DFT results

compound & space group & system & theory & remark & result & measured \\
\hline
CuCsF3 & I4/mcm & - & r2SCAN meta-GGA & - & density of states N(E) averaged over approximately E_F ± 0.4 eV 0.220 states/eV per atom & - \\
iron trigallide & P4_2/mnm & Re on the Ga site (Re_Ga) (3-fold site), 1 in 24 & DFT (PBEsol) & - & unit-cell edge length a 6.163 angstrom; unit-cell edge length c 6.471 angstrom; mean dopant–neighbour distance over the 3 closest atoms 2.444 angstrom; atomic volume change ΔΩ/Ω_0 -0.237 % & - \\
SrCaSi & F-43m & - & MS-PBEl & - & effective mass of electrons 0.50 m0 & - \\
RhIrW2 & I4/mmm & - & r2SCAN meta-GGA & - & unit-cell edge length a 3.888 angstrom; unit-cell edge length c 7.806 angstrom & - \\
Ga8TeSe5S2 & P3m1 & neutral S-on-Ga antisite defect (S_Ga) (site 7 of 8), 48-atom cell, from the pure elements & rVV10 & - & defect formation enthalpy ΔH_f 2.19 eV & - \\
ilmenite magnesium metatitanate & - & Mo on the Ti site (Mo_Ti), 1 in 8 & DFT (PBEsol) & doubtful: the result may have an error that comes from the set-up or the analysis & maximum spin magnetic moment on a single atom 0.974 μB & - \\
Sr4CaB3N6 & Im-3m & O substituting for N, 1 in 12 & MS-B86bl & doubtful: it includes the strain energy of another functional's geometry & substitution energy E_sub -2.36 eV & - \\
In2TiHf9 & P4/mmm & neutral H interstitial (H_i), 24-atom cell, from the pure elements & r2SCAN meta-GGA & - & defect formation enthalpy ΔH_f -0.71 eV & - \\
Zr6CoSe2 & P31m & neutral Se vacancy, 27-atom cell, from the pure elements & DFT (PBEsol) & - & defect formation enthalpy ΔH_f 4.66 eV & - \\
Ti2PbSrO6 & C2/m & neutral missing O atom (V_O) (site 1 of 6), 40-atom cell & HSE06 hybrid DFT & - & calculated maximum gap around the Fermi energy 2.356 eV; calculated energy gap between occupied and unoccupied states 1.335 eV & Pb0.5Sr0.5TiO3 (alloy): optical gap 3.55 eV (film) \\
AlGa4In3P8 & Pm & neutral Ga-on-In antisite defect (Ga_In) (site 1 of 3), 32-atom cell, from the pure elements & PET-OMat-S+D3(BJ) (machine-learned potential) & - & defect formation enthalpy ΔH_f -0.48 eV & - \\
RbO3 & P21/c & - & DFT (PBEsol) & - & unit-cell edge length a 6.579 angstrom; cell parameter along the b axis 5.654 angstrom; unit-cell edge length c 8.866 angstrom; D_calc 3.201 g/cm^3; average nearest-neighbor distance 1.738 angstrom; conventional-cell β 122.9 ° & a = 6.429, b = 6.008, c = 8.741 Å (248 K, Guinier X-ray powder diffraction, on the paper's own axes) \\
K2RbH2F(110) surface & I4/mmm & 8.4 Å film & HSE06 hybrid DFT & - & ionization potential (IP) 4.28 eV & - \\
Ni2Si3 & P6_3/mmc & Pt on the Ni site (Pt_Ni), 1 in 12 & OFR2 & doubtful: it includes the strain energy of another functional's geometry & substitution energy E_sub -0.18 eV & - \\
RuCrNbTa & - & slab cut parallel to the (110) plane, about 11 Å thick, with Mn for the outermost Cr & DFT (PBEsol) & - & WF 4.62 eV & - \\
AlAsSiS & - & 2D slab & HSE06 hybrid DFT & - & unit-cell edge length a 3.639 angstrom; thickness excluding van der Waals radii 4.519 angstrom & - \\
W2TiMoTe8 & Pmm2 & neutral Te vacancy (next to 2 Mo and 1 W), 24-atom cell & rVV10 & - & density of states N(E) averaged over approximately E_F ± 0.4 eV 0.582 states/eV per atom & - \\
AuMoZr2 & P4/mmm & - & PET-OMAD-S (machine-learned potential) & - & min. optical phonon freq. at Γ (imag. as negative) 104.4 cm^-1 & - \\
RhAsTe & - & (001) film, about 12 Å thick, with Sb for the outermost As & HISS & - & ionization potential (IP) 5.31 eV & - \\
Sn3Rh4Sr2Sb & P-4m2 & neutral missing Sn atom (V_Sn) (4-fold site), 30-atom cell, from the pure elements & DFT (PBEsol) & - & defect formation enthalpy ΔH_f 2.04 eV & - \\
Cd3ZnS4 & Amm2 & neutral Zn interstitial, 32-atom cell & LDA+U & - & calculated maximum gap around the Fermi energy 0.449 eV; calculated energy gap between occupied and unoccupied states 0.363 eV & - \\
Sn3IrLa & - & slab cut parallel to the (100) plane, about 10 Å thick (on the ordered crystal's own axes), with Cd for the outermost Sn & HSE12 & - & calculated electronic band gap 0.00 eV & - \\
CoCu2Al & C2/m & (010) surface, 5.4 Å film & DFT (PBEsol) & - & WF 4.21 eV & - \\
Nb2Ti3CN4 & C2/m & Hf on the Ti site (Hf_Ti) (next to 2 C and 4 N), 11.1% Hf & SCAN & - & density of states N(E) averaged over approximately E_F ± 0.4 eV 0.379 states/eV per atom & - \\
Ni3Pt3Hf2 & P6_3/mmc & Y on the Hf site (Y_Hf) (site 2 of 2), 1 in 12 & SevenNet-0 (machine-learned potential) & - & substitution energy E_sub 0.54 eV & - \\
rhombohedral cesium lead trifluoride & - & neutral missing Pb atom (V_Pb), 30-atom cell, from the pure elements & BEEF-vdW & doubtful: it includes the strain energy of another functional's geometry & defect formation enthalpy ΔH_f 4.76 eV & - \\
fluorite-type In2Pt & - & Mo on the Pt site (Mo_Pt), 1 in 8 & MS-PBEl & doubtful: it includes the strain energy of another functional's geometry & substitution energy E_sub 3.63 eV & - \\
AgAuYCa(110) surface & F-43m & 7.6 Å film & DFT (PBEsol) & - & γ_surf 0.91 J/m^2 & - \\
Cd4MgS3TeSe & Pm & - & HSE06 hybrid DFT & - & D_calc 4.679 g/cm^3; average nearest-neighbor distance 2.576 angstrom; unit-cell edge length a 7.390 angstrom; cell parameter along the b axis 4.272 angstrom; unit-cell edge length c 17.63 angstrom; conventional-cell β 97.95 ° & - \\
Zn3MgO4 & P2_1/m & - & MACE-MPA-0+D3(BJ) (machine-learned potential) & - & formation energy -1.86 eV atom⁻¹ & - \\
Bi2Te3-type diindium tritelluride & - & Nb on the In site (Nb_In), 1 in 14 & r2SCAN meta-GGA & doubtful: it includes the strain energy of another functional's geometry & substitution energy E_sub -0.25 eV & - \\
FeCaPN & P4/nmm & - & MACE-MPA-0 (machine-learned potential) & - & formation energy -0.97 eV atom⁻¹ & - \\